Simulation summary

Zn6Te5S (space group Cm), +2% biaxial strain in the (001) plane | M05-2X | theoretical min. direct gap 3.978 eV
Y4InAl2N7 (space group R3m), on the lattice of Sc4InAl2N7 | r2SCAN meta-GGA | theoretical min. direct gap 1.369 eV
Na4RaP2 (space group R-3m), -3% uniaxial strain along [1-100] | DFT-LDA | theoretical min. direct gap 0.534 eV
CsZnTlF4 (space group I4mm), +1% [001] uniaxial strain | DFT (PBEsol) | theoretical min. direct gap 4.355 eV
Ti2Sn3S7Se3 (space group P3m1), +1.5% uniaxial strain along [11-20], other dimensions held | DFT-LDA (remark: doubtful: the cells may differ in a second way, such as a distortion that only some of them made, so their differences needn't come from the stated change) | theoretical min. direct gap 0.267 eV
RbK5P2 (space group P3m1) | HSE06 hybrid DFT | theoretical min. direct gap 0.864 eV
rutile GeO2 (space group P42/mnm) | HSE06 hybrid DFT | theoretical min. direct gap 3.692 eV [experimental value: band gap 4.68 eV (rutile, 10 K, optical absorption)]
CsAu3Se2 (space group P-3m1) | HSE06 hybrid DFT | theoretical min. direct gap 3.310 eV
MgZn3Hg2S5Se (space group Cm) | B1WC | theoretical min. direct gap 1.566 eV
ordered Sc0.5Al0.5N (space group P-4m2), (110) plane strained biaxially by +2% | HSE06 hybrid DFT | theoretical min. direct gap 4.255 eV
ordered In0.25Ga0.25Al0.5N (space group I-42m), +2.4% biaxial strain parallel to (001), zero out-of-plane strain | GLLB-SC | theoretical min. direct gap 2.986 eV
HfZrTiSe6 (space group P312) | HSE06+D3(BJ) | theoretical min. direct gap 1.212 eV | Hill-averaged shear modulus G_H 33.10 GPa | isotropic Young's modulus in the Voigt–Reuss–Hill (VRH) scheme 79.63 GPa | stiffness matrix element C11 133.1 GPa | stiffness matrix element C12 27.01 GPa | stiffness matrix element C13 12.55 GPa